Computed values

| Compound | Space group | System | Method | Remark | Result | experimental value |
|---|---|---|---|---|---|---|
| PdCu7 | Fm-3m | - | PET-OMat-S (machine-learned potential) | - | aggregate compressional wave velocity VP 4.731 km s⁻¹; S-wave velocity of the polycrystalline material 2.315 km s⁻¹; Debye temperature ΘD from the average sound velocity 335.0 K | - |
| KNaHgTe2 | I-4m2 | - | evGW0@r²SCAN | - | calculated Eg 1.0 eV | - |
| Sn2HfSiO8 | Cmmm | - | r2SCAN | - | V/N 11 Å³ per atom | - |
| AgAlS2 | P3m1 | strained +2.25% in shear between [0001] and [11-20] | HSE06 | - | calculated lowest direct band-gap energy E_dir 2.943 eV; E_strain 0.643 meV/atom; shear component of the stress tensor 0.495 GPa | unstrained AgAlS2 (I-42d): band gap = 3.13 eV (single crystal, room-temperature gap) |
| ordered Mg0.25Cd0.75O | P-43m | -0.75% [110] uniaxial strain | r2SCAN | - | E_strain 0.170 meV/atom; applied uniaxial stress (σ > 0 for tension) -0.486 GPa | - |
| BiAsSe | C2/m | at 2 GPa | r²SCAN+D3(BJ) | - | maximum first-shell bond length around arsenic 2.454 Å; volume strain εV -4.401 % | - |
| B2PAs | P-4m2 | - | SOGGA11 | - | V/N 12 Å³ per atom | - |
| Ta3Al5 | Cmmm | - | PBEsol | - | V/N 16 Å³ per atom | - |
| BaMg5P4 | P-3m1 | - | HSE06 | - | calculated Eg 1.5 eV | - |
| Cs2PuBrCl5 | Cm | - | TM | doubtful: it includes the strain energy of another functional's geometry | enthalpy of mixing ΔH_mix from the P-3m1 end members Cs2PuCl6 and Cs2PuBr6 2.987 meV/atom | - |
| ordered In0.5Ga0.5P0.5Sb0.5 | Pmm2 | - | PBEsol | without LO-TO splitting | maximum zone-center phonon frequency (no LO-TO splitting) 299 cm^-1 | - |
| Ga4PAs2Sb | P-4m2 | - | LDA | - | S-wave velocity of the polycrystalline material 2.842 km s⁻¹; Debye temperature ΘD from the average sound velocity 330.8 K | - |
| YLu3Zn2In2 | I4mm | - | r2SCAN | - | density 8.771 g cm⁻³; nearest-neighbor distance averaged over all atoms 3.045 Å; a 5.039 Å; c-axis lattice parameter 14.53 Å; average nearest-neighbor distance around Y (CN = 14) 3.331 Å; average nearest-neighbor distance around Lu (CN = 14) 3.307 Å | - |
| PbCd4Se5 | Imm2 | - | HSE06 | - | formation enthalpy -0.7 eV atom⁻¹ | - |
| NaHTe | C2 | - | WC | - | conduction-band effective mass 0.40 mₑ | - |
| 3R-WS2 | R3m | +1% uniaxial deformation along [11-20], cell otherwise fixed | r²SCAN+D3(BJ) | - | nearest-neighbor distance averaged over all atoms 2.404 Å; shortest bond length from W to its first coordination sphere 2.404 Å; maximum first-shell bond length around tungsten 2.411 Å | - |